Simulation summary

- NbSiSe in P4/nmm: PBEsol+DMFT largest long-lived d-shell local moment in the paramagnetic state 0.093 μ_B, largest instantaneous d-shell moment m_inst 1.705 μ_B, quasiparticle mass renormalization 1.093
- TaWIr6 in P-6m2, -1% biaxial strain in the (0001) plane: SevenNet-0 (machine-learned potential) total energy per atom referenced to zero strain 3.887 meV/atom, mean biaxial stress (tension positive) -4.212 GPa
- NiIn5 in I4/mcm: DFT (LDA) DOS within ~0.4 eV of E_F 0.361 states/eV per atom
- tantalum diselenide (TaSe2) in R3m, at 6 GPa: LDA (VWN) DOS within ~0.2 eV of E_F 0.777 states/eV per atom, average v_F 2.961 10⁵ m/s
- Al2Ga2S5Se in C2: SevenNet-l3i5 (machine-learned potential) volume per atom 19 Å³ per atom
- Cu3AuAg2Zn8 in Pm, at 2.5 GPa: DFT-r2SCAN (remark: doubtful: the cell's symmetry or starting geometry may have kept it from a lower structure) largest Zn–ligand distance in the first coordination shell 3.113 angstrom, volume change -5.367 %
- Co4Ni4N in I4/mmm, +3.6% uniaxial strain along [001]: DFT-PBEsol DOS within ~0.2 eV of E_F 1.375 states/eV per atom, spin polarization P close to the Fermi level -60.51 %, maximum local spin moment 1.264 μ_B, total energy per atom referenced to zero strain 9.957 meV/atom, uniaxial normal stress (compression negative) 9.079 GPa
- titanium orthosilicate (TiSiO4) in I41/a, +1.5% uniaxial strain along [110]: DFT-HSE06 calculated bandgap 4.1 eV
- CaPtPdGe2 in I-4m2, on the lattice of CaCoPdGe2: DFT-PBEsol DOS within ~0.2 eV of E_F 0.557 states/eV per atom
- Au2In2Bi in P-3m1: DFT-r2SCAN volume per atom 25 Å³ per atom
- MgBeMn2Te4 in Cm: DFT-HSE06 m_h* (harmonic average over directions) 0.559 m0, maximum local spin moment 4.486 μ_B
- FePt6Au in P4/mmm: MACE-MPA-0 (machine-learned potential) arithmetic mean of the Voigt and Reuss shear moduli 66.65 GPa, VRH-averaged elastic modulus E 182.0 GPa, single-crystal elastic constant C11 282.3 GPa, single-crystal elastic constant C12 195.3 GPa, single-crystal elastic constant C13 193.8 GPa, single-crystal elastic constant C33 293.9 GPa
- Rh3Te4 in R-3m: r²SCAN+rVV10 ρ_calc 8.511 g/cc, mean nearest-neighbour (NN) spacing 2.614 angstrom, unit cell dimension a 3.933 angstrom, length of lattice vector c 35.79 angstrom, average distance from the Rh site to its 6 nearest neighbors 2.607 angstrom
- Sc4RuCo in P4/mmm: PBEsol+SOC DOS within ~0.2 eV of E_F 0.710 states/eV per atom, maximum local spin moment 0.682 μ_B, largest absolute orbital contribution to an atom's magnetic moment 0.034 μ_B
- Sr2ZnPAs in Cmc21, at 4 GPa: DFT-HSE06 lowest photon energy hν with α ≥ 10 μm⁻¹ 2.541 eV, spectral reflectance at 589 nm 30.11 %, refractive index at a wavelength of 589 nm 3.419, imaginary refractive index (589 nm) 0.205, refractive index at a wavelength of 193 nm 1.563, imaginary refractive index (193 nm) 2.060
- MnAu6Zn in C2/m: MS1 (remark: doubtful: it includes the strain energy of another functional's geometry) formation energy from the elements -0.2 eV per atom
- nitrogen (N) in C2/m, at 1.5 GPa: HSE06+D3 electron effective mass 1.72 m0
- BeAg2SiTe4 in I-42m: DFT-r2SCAN ρ_calc 5.613 g/cc, mean nearest-neighbour (NN) spacing 2.579 angstrom, unit cell dimension a 5.872 angstrom, length of lattice vector c 13.10 angstrom, average distance from the Ag site to its 4 nearest neighbors 2.761 angstrom
- rhombohedral Lu6MoO12, -2% uniaxial strain along [0001]: DFT-r2SCAN (remark: doubtful) electron effective mass 4.32 m0
- InAlPAs in P3m1, on the lattice of InAlPSb: SCAN+rVV10 calculated minimum direct band gap 0.520 eV
- titanium ditelluride (TiTe2) in P63mc: DFT-HSE06 calculated bandgap 0.0 eV [observed: TiTe2 (P-3m1): band gap = 0 eV (metallic, no gap)]
- NaPb2GaO4 in I-42m: DFT-r2SCAN calculated minimum direct band gap 1.619 eV
- AuSi2 in Pbca, +3% shear strain between [100] and [001]: DFT-r2SCAN total energy per atom referenced to zero strain 2.764 meV/atom, shear stress 1.687 GPa
- InGaSSe in P3m1: rev-vdW-DF2 volume per atom 26 Å³ per atom